- KSr$_{2}$IO$_{6}$ [R$\bar{3}$, no. 148]: a symmetry test for piezoelectricity abs(d$_{33}$) 0.0 pC/N, largest squared coupling factor of the longitudinal thickness mode 0.0 %, maximum longitudinal piezoelectric coefficient d$_{33}$ 0.0 pC/N, e$_{33}$,max 0.00 C/m2, maximum effective transverse piezoelectric coefficient e$_{31}$,f 0.00 C/m2, maximum piezoelectric voltage constant g$_{33}$ 0 mV m/N
- Na$_{3}$MgPd$_{2}$Cd$_{4}$ [P4/mbm, no. 127]: r²SCAN formation energy from the elements -0.2 eV atom⁻¹
- Li$_{4}$CeSn$_{2}$ [R$\bar{3}$m, no. 166]: r2SCAN+rVV10 formation energy from the elements -0.5 eV atom⁻¹
- CuGe$_{2}$P$_{3}$ [Cc, no. 9]: HSE06+D3 formation energy from the elements -0.1 eV atom⁻¹
- TiH [P6$_{3}$/mmc, no. 194]: r²SCAN density ρ 4.38 g/cm3, ΔE vs. competing phases 109 meV atom⁻¹, atomization energy per atom 3.82 eV atom⁻¹, density of states at the Fermi level 0.84 per eV per atom
- Cu$_{2}$HgI$_{4}$ [I$\bar{4}$, no. 82]: r2SCAN+D4 smallest separation ΔE$_{min}$ to the next band for near-edge hole states 0.00 eV, smallest principal effective mass of holes 1.13 mₑ, hole effective mass in the heaviest direction 1.20 mₑ, separation ΔE between the top valence band and the next lower band at the hole band edge 0.00 eV, highest conduction- or valence-band effective mass m* in any direction 1.20 mₑ, larger of the electron and hole density-of-states effective masses 2.33 mₑ
- LiUO2(BO3) [P1]: r2SCAN+rVV10 cell volume per atom 12 A^3/atom [observed: LiUO2(BO3) (P21/c): volume 12.58 Å³/atom (diffraction)]
- ZrNbGe2Sb2 [P4mm]: r²SCAN density ρ 7.87 g/cm3, ΔE vs. competing phases 1 meV atom⁻¹, atomization energy per atom 4.67 eV atom⁻¹, density of states at the Fermi level 0.28 per eV per atom
- Na$_{2}$LiPr$_{3}$Cl$_{12}$ [P3, no. 143], temperature: 300: self-consistent phonons (a learned potential corrected by PBEsol, on DFT's structure as the potential relaxed it when warm) SCPH static-limit frequency of the lowest superlattice phonon at 300 K with a potential corrected to the PBEsol level 26 cm⁻¹, static frequency of the softest cell-doubling phonon at 300 K (SCPH, PBEsol-corrected potential) 26 cm⁻¹, static frequency of the lowest zone-centre optic mode at 300 K from SCPH using a potential corrected to PBEsol 39 cm⁻¹, lowest static ω$_{opt}$(Γ) if that mode is polar (SCPH, 300 K, PBEsol-corrected potential) 39 cm⁻¹, degree of anharmonicity at 300 K with zero-point vibrations included, from SCPH using a PBEsol-corrected machine-learning potential 0.38, F$_{vib}$(300 K) from SCPH with a PBEsol-corrected MLIP -29.4 meV atom⁻¹
- In2Pb4Sn [I4/mmm]: r2SCAN+rVV10 density ρ 9.77 g/cm3, ΔE vs. competing phases 24 meV atom⁻¹, atomization energy per atom 3.00 eV atom⁻¹, density of states at the Fermi level 0.54 per eV per atom
- PtTe [R$\bar{3}$m, no. 166]: GGA-PBEsol electron-phonon resistivity at 300 K along the direction of highest conductivity 10.48 μΩ cm, ρ$_{max}$/ρ$_{min}$ over crystal directions 1.91, electron-phonon resistivity at 77 K in the Ziman approximation 2.53 μΩ cm, temperature coefficient of the phonon-limited resistivity at 300 K 0.35 % per K, electron momentum relaxation time at 300 K (Drude model) 9.8 fs, unscreened plasma energy ħω_p calculated with the PBEsol functional 6.34 eV
- Sr$_{2}$PtGaGe$_{2}$ [P3m1, no. 156]: r2SCAN+rVV10 cell volume per atom 24 A^3/atom
- Nb$_{3}$O$_{7}$Cl [Pnma, no. 62]: r²SCAN net spin moment 0.0 μB per atom
- anti-Ruddlesden-Popper Sr$_{4}$Sb$_{2}$O [I4/mmm, no. 139]: r2SCAN+rVV10 formation energy from the elements -1.8 eV atom⁻¹
- LuMg2Ni [Cmcm]: r²SCAN cell volume per atom 21 A^3/atom
- NaPbLaCl6 [P3]: r2SCAN+rVV10 density ρ 4.42 g/cm3, ΔE vs. competing phases -7 meV atom⁻¹, atomization energy per atom 4.06 eV atom⁻¹
- beta-LiGaO$_{2}$: a calculation of effective masses (r2SCAN on HSE06's structure, without spin-orbit coupling) smallest principal effective mass of holes 0.95 mₑ, hole effective mass in the heaviest direction 4.30 mₑ, separation ΔE between the top valence band and the next lower band at the hole band edge 0.09 eV, minimum interband spacing to the next-higher band over near-edge electron states 3.14 eV, smallest separation ΔE$_{min}$ to the next band for near-edge hole states 0.01 eV, energy separation between the CBM and the opposite-spin conduction band edge 0.00 eV
- LiZnP [F$\bar{4}$3m, no. 216]: r²SCAN density ρ 3.77 g/cm3, ΔE vs. competing phases 139 meV atom⁻¹, atomization energy per atom 2.66 eV atom⁻¹
- tetragonal BiOBr [P4/nmm]: HSE net spin moment 0.0 μB per atom
- Li$_{4}$PdPt$_{3}$ [P$\bar{6}$m2, no. 187]: r2SCAN+rVV10 formation energy from the elements -0.5 eV atom⁻¹
- CsMgH3 [R-3m]: r²SCAN net spin moment 0.0 μB per atom
- Sr$_{2}$PdH$_{4}$ [I4/mmm, no. 139]: r²SCAN density ρ 4.53 g/cm3, ΔE vs. competing phases 4 meV atom⁻¹
- Mg3Sn [I4/mmm]: r²SCAN formation energy from the elements -0.1 eV atom⁻¹
- eta-MgZn2 [P63/mmc]: r²SCAN solar absorptance of a flat surface 23 %, quasi-static Q$_{LSPR}$ (−ε$_{1}$/ε$_{2}$) at 300 nm 2.56, reflectivity R(λ = 300 nm) 82 %, daylight transmittance at a film thickness of 10 nm 10 %, reflectance difference between polarizations at 300 nm 2 points